SnSi4C5 (R3m), -1% biaxial strain in the (0001) plane by GFN1-xTB (tight binding) → average electron effective mass 0.67 mₑ
ordered CdSe0.5Te0.5 (P3m1), -1.5% biaxial strain in the (0001) plane by GGA-PBE → lattice parameter along the a axis 4.450 Å, c-axis lattice parameter 7.481 Å, density ρ 5.584 g cm⁻³, ⟨d_NN⟩ 2.712 Å, minimum distance from Cd to its nearest neighbors 2.672 Å, longest Cd bond length in the first coordination shell 2.851 Å
rock-salt CsF by GGA-PBEsol → volume 26.4 Å³/atom [experimental value: volume = 27.11 Å³/atom (diffraction)]
CsCl-type LiMg by GGA-PBEsol → volume 19.9 Å³/atom
Si-XII by r²SCAN → density ρ 2.570 g cm⁻³, ⟨d_NN⟩ 2.350 Å, lattice parameter along the a axis 9.424 Å, c-axis lattice parameter 5.662 Å, average Si-site bond length (4 nearest neighbors) 2.375 Å [experimental value: Si (diamond, Fd-3m): density = 2328 kg/m³ (298 K)]
Se (P3121), +2% biaxial strain in the (0001) plane by vdW-DF2 → theoretical band gap 0.74 eV [experimental value: unstrained Se (P3121): band gap = 1.8 eV (298 K)]
NbSiO4 (Cmmm) by GGA-PBE → lowest zone-center optical phonon frequency (negative if imaginary) 162.4 1/cm
MnSb2FeO6 (R3) by PW91 → magnetic moment 0.10 μB per atom
FeMn2CSn (P4/mmm) by GGA-PBE (remark: doubtful) → magnetic moment 0.73 μB per atom
GeSc2Se2Te2 (I-4m2) by GGA-PBE → volume 26.4 Å³/atom
MoReSe3Te (P3m1) by r²SCAN → magnetic moment 0.14 μB per atom
W2Fe4ZnSn (R-3m), spins ferromagnetic by PW91 → magnetic moment 0.25 μB per atom
Rb2PbSeSO6 (R-3m) by GGA-PBEsol → volume 18.2 Å³/atom
rock-salt BaSe (Fm-3m) by HSE06@PBE → theoretical band gap 2.78 eV [experimental value: band gap = 3.42 eV (NaCl type, single crystal, 2 K, indirect, X conduction band to Gamma valence band)]
CuAu3 (Pm-3m) by GGA-PBEsol → G_VRH 35.98 GPa, Young's modulus (Voigt–Reuss–Hill average) 101.0 GPa, elastic stiffness coefficient c11 203.2 GPa, elastic stiffness coefficient c12 158.6 GPa, elastic stiffness coefficient c44 49.53 GPa, ν (Hill average) 0.403
ordered W0.25Mo0.75S1.5Se0.5 (Pm) by PBE0@PBE → theoretical band gap 2.02 eV
GaVTe4 (P2/m) by DFT-LDA → magnetic moment 0.00 μB per atom
NiCd (P-6m2) by DFT-LDA → formation enthalpy 0.18 eV per atom
Hg2TeO3 (Pma2), at 2 GPa by GLLB-SC → theoretical direct gap E_g,dir 3.278 eV
CsTl2FeF6 (Fm-3m) by PBE+U → volume 21.4 Å³/atom
Au2Cu2SnSb (I4mm) by PET-OMat-S (machine-learned potential) → elastic stiffness coefficient c44 28.02 GPa, ν (Hill average) 0.367, longitudinal wave velocity of the polycrystalline aggregate 3.324 km/s, speed of sound (shear waves, polycrystal) 1.524 km/s, elastic Debye temperature θ_D 191.9 K
ordered Mg0.25Zn0.75O (Pmm2), -0.8% uniaxial strain along [100] by HSE → theoretical band gap 2.82 eV [experimental value: Mg0.25Zn0.75O (alloy, wurtzite, P63mc): band gap = 3.8 eV (film, 300 K, optical absorption)]
Th3Al2 (P4/mbm) by r²SCAN → formation enthalpy -0.26 eV per atom
ZrSi (Cmmm) by GGA-PBEsol → volume 17.5 Å³/atom [experimental value: ZrSi (Cmcm): volume = 17.49 Å³/atom (diffraction)]
alpha-cristobalite GeO2 (P41212) by GGA-PBEsol → volume 14.9 Å³/atom [experimental value: GeO2 (P42/mnm): volume = 9.22 Å³/atom (diffraction)]
PbGeBr4 (C2/m) by WC (remark: doubtful) → volume 29.4 Å³/atom
Fe3GeS4O (P-6m2), +2.4% biaxial strain in the (0001) plane by GGA-PBE → volume 17.7 Å³/atom
Si2CGe (R3m), +1.6% biaxial strain in the (0001) plane by GGA-PBE → volume 15.7 Å³/atom
Ta2NbN3 (P-6) by r²SCAN → volume 11.4 Å³/atom
Cu2CrF6 (P42/mnm) by PBE+U → formation enthalpy -2.25 eV per atom
V11FeB8 (P2/m) by GGA-PBE → magnetic moment 0.07 μB per atom
Zn2NiO3 (P-3m1) by DFT-LDA → theoretical band gap 0.40 eV